DFT results

formula & symmetry & system & measured & functional & remark & result \\
\hline
antiperovskite Lu$_3$AlC & Pm$\bar{3}$m, cubic & - & - & r²SCAN & - & density of states N(E) averaged over approximately E$_F$ ± 0.2 eV 0.123 states/eV per atom \\
In1 La1 Sr1 Zn1 & F$\bar{4}$3m, cubic & - & - & WC & - & density of states N(E) averaged over approximately E$_F$ ± 0.2 eV 0.688 states/eV per atom; mean Fermi speed 3.183 10⁵ m/s \\
cubic antiperovskite Ca$_3$SnO & - & - & volume 22.59 Å³/atom (diffraction) & optPBE-vdW & - & mean atomic volume 22.7 A^3/atom \\
Be1 Hg1 S4 Zn2 & R3m, rhombohedral & uniaxial [1$\bar{1}$00] strain of -0.75% & - & r²SCAN+D3(BJ)+SOC & - & theoretical band gap 1.39 eV \\
S1 Sc2 Se3 Tl2 & P3m1, trigonal & - & - & r²SCAN & - & hole effective mass (harmonic mean over directions) 0.291 m₀ \\
PbMg4S3Se2 & C2/m & - & - & HSE & doubtful & electron effective mass 0.45 m₀ \\
Al1 Cl3 & R$\bar{3}$, rhombohedral & under 6 GPa pressure & Al1 Cl3 (C2/m) at ambient pressure: volume 22.09 Å³/atom (diffraction) & CHGNet 0.3.0+D3(BJ) (machine-learned potential) & - & mean atomic volume 18.6 A^3/atom \\
Al4 Ni1 Pt1 & Cmmm, orthorhombic & - & - & EAM (force field) & doubtful: it relaxed to a cell whose proportions differ from the given one's by over 8% & frequency of the lowest Γ-point optical mode (negative values denote imaginary frequencies) 129.3 cm⁻¹ \\
Hf4N2AsSb & P-6m2 & - & - & GGA-PBEsol & without LO-TO splitting & maximum zone-center phonon frequency (no LO-TO splitting) 493 cm⁻¹ \\
Cd1 Te1 & - & +3.38% shear deformation between [001] and [110] & unstrained Cd1 Te1 (F-43m): highest zone-centre phonon 141 cm⁻¹ (Raman scattering) & GGA-PBEsol & without LO-TO splitting & maximum zone-center phonon frequency (no LO-TO splitting) 142 cm⁻¹ \\
ordered Cs$_{0.5}$Rb$_{0.5}$Br & P$\bar{6}$m2, hexagonal & - & - & r²SCAN+D3(BJ) & - & mean high-frequency relative permittivity 2.446; directionally averaged long-wavelength refractive index 1.564; birefringence Δn (n$_e$ − n$_o$) 0.031 \\
Cs1 Ir1 Te2 & R$\bar{3}$m, rhombohedral & - & - & SevenNet-l3i5 (machine-learned potential) & - & frequency of the lowest Γ-point optical mode (negative values denote imaginary frequencies) 45.61 cm⁻¹ \\
Ba2 Zn3 & R$\bar{3}$m, rhombohedral & - & - & HSE & - & bulk modulus B 21 GPa \\
Ga3AlP3N & Pmm2 & - & - & mBEEF & doubtful: it includes the strain energy of another functional's geometry & formation energy from the elements -0.51 eV atom⁻¹ \\
B1 In3 N2 P2 & P$\bar{4}$m2, tetragonal & - & - & RPA@r²SCAN & - & formation energy from the elements 0.00 eV atom⁻¹ \\
C1 Ga1 Hf1 Ta1 & P$\bar{3}$m1, trigonal & (11$\bar{2}$0)-plane biaxial strain: -0.5% & - & GGA-PBEsol & - & density of states N(E) averaged over approximately E$_F$ ± 0.2 eV 0.279 states/eV per atom; strain energy E$_s$ 0.862 meV per atom; average in-plane normal stress (+ tensile, − compressive) -1.847 GPa \\